Compound & Symmetry & Case & experiment & Functional & Remark & Calculated E_gap [eV] \\
\hline
CdAlSbSe & R3m & -1.2% biaxial strain in the (0001) plane & - & HSE06 & - & 1.2 \\
CdSnTeO6 & #149 & - & - & BEEF-vdW & - & 1.3 \\
TiAs2S6 & R3 & +0.75% biaxial strain in the (0001) plane & - & HSE06+D3 & - & 2.3 \\
ScAlCl6 & #5 & cell parameters taken from YAlCl6 & - & DD-r2SCANH+SOC & - & 7.0 \\
Ca2Y2AgAuTe6 & Amm2 & -1% biaxial strain in the (001) plane & - & HSE06 & - & 1.3 \\
caesium iodate & #31 & - & CsIO3 (R3m): band gap 4.2 eV (powder) & PBE0-1/3+SOC & - & 5.8 \\
Ag2ZnSiO4 & #7 & uniaxial strain ε = -1% along [001] & - & r²SCAN & - & 1.0 \\
GaAlB2N4 & Pm & - & - & HSE06 & - & 5.3 \\
Fr2TlInCl6 & #225 & - & - & HLE16 & - & 3.4 \\
Ga2SbS4 & I4/m & +2.4% biaxial strain in the (001) plane & - & PBEsol & doubtful: a missing or small moment may come from starting with too little spin, or none & 0.0 \\
SnGeSeTe & R3m & - & - & PBEsol & - & 0.2 \\
ordered CaMg1.5Zn0.5 & #166 & - & - & r²SCAN & - & 0.0 \\
Mo4ZnSiC2 & P-6m2 & - & - & PBEsol & - & 0.0 \\
V2RhPt & #123 & - & - & HSE06 & - & 0.0 \\
ordered Sr0.5Ca0.5TiO3 & #44 & - & - & HSE06 & - & 3.7 \\
ScFeO3 & #38 & cell parameters taken from TiFeO3 & - & optB88-vdW & - & 0.0 \\